Simulation summary

formula  space group  system  theory  remark  result  observed
monoclinic Pb2SeTe  P2/m, no. 10  I_Se center (site 2 of 2), 1/6 substitution  GGA-PBEsol  doubtful: the cells may differ in a second way, such as a distortion that only some of them made, so their differences needn't come from the stated change  calculated largest E_g near the Fermi energy 0.270 eV  undoped PbSe0.5Te0.5 (alloy, Fm-3m): band gap = 0.3 eV (300 K, optical gap)
monoclinic Mo3S3Te5W  Pm, no. 6  neutral V_Mo center (site 3 of 3), 24-atom host supercell, chemical potentials taken from the elemental phases  HSE  doubtful: it includes the strain energy of another functional's geometry  energy of formation 4.4 eV  -
C38-type AlGeMn  -  Ga_Ge center, 1/8 substitution  r²SCAN  -  substitution energy 0.0 eV  -
B2 CoFe  -  Si_Co center, 1/16 substitution  GGA-PBEsol  -  DOS near E_F (about ±0.4 eV) 0.904 states/eV per atom; spin polarization near the Fermi level -61.16 %; total magnetization of the cell 67.27 μ_B; largest local magnetic moment (spin contribution) 2.681 μ_B  -
monoclinic Ge4NbNi3Ti4  Pm, no. 6  Au_Ni center (3-fold site), 1/6 substitution  r²SCAN  -  DOS near E_F (about ±0.4 eV) 0.652 states/eV per atom  -
HfS8TiZr2  -  free-standing 2D crystal  vdW-DF2  -  ionization energy 6.7 eV  -
tetragonal Nb4NiP  P4/mcc, no. 124  neutral O_i center, 24-atom simulation cell  HISS  -  DOS near E_F (about ±0.4 eV) 0.526 states/eV per atom  -
trigonal Co3NiRh2  P3m1, no. 156  -  GGA-PBEsol  -  average volume per atom 12 Å3/atom  -
tetragonal BCaNPd  P4/nmm, no. 129  Sr_Ca center, 1/16 substitution  HSE  -  calculated largest E_g near the Fermi energy 0.308 eV; calculated gap between the highest occupied and lowest unoccupied levels 0.308 eV  -
orthorhombic Ir3MgY3Zn2 (010)  Amm2, no. 38  6.1 Å thick film  HSE  -  calculated E_gap 0.0 eV  -
hexagonal Hf6NiSe2  P-62m, no. 189  -  r²SCAN  -  formation energy -0.7 eV per atom  -
orthorhombic InSbSe3 (100)  Pnma, no. 62  5.0 Å thick film  LDA  -  ionization energy 5.3 eV  -
CeSbTe  P4/nmm  (101) surface, 7.8 Å film  r²SCAN  -  net spin moment 0.3 μB per atom  -
tetragonal MgRh2W (110)  P4/mmm, no. 123  10.1 Å thick film  r²SCAN  -  surface energy per unit area 2.1 J m-2  -
Zr3AuC  Cmcm  -  vdW-DF3-opt2  -  DOS near E_F (about ±0.2 eV) 0.614 states/eV per atom  -
orthorhombic Al6CoCu3Ni2  Cmmm, no. 65  -  MACE-MPA-0 (machine-learned potential)  -  G_VRH 54.14 GPa; E_Hill 145.2 GPa; Hill-averaged Poisson ratio 0.341  -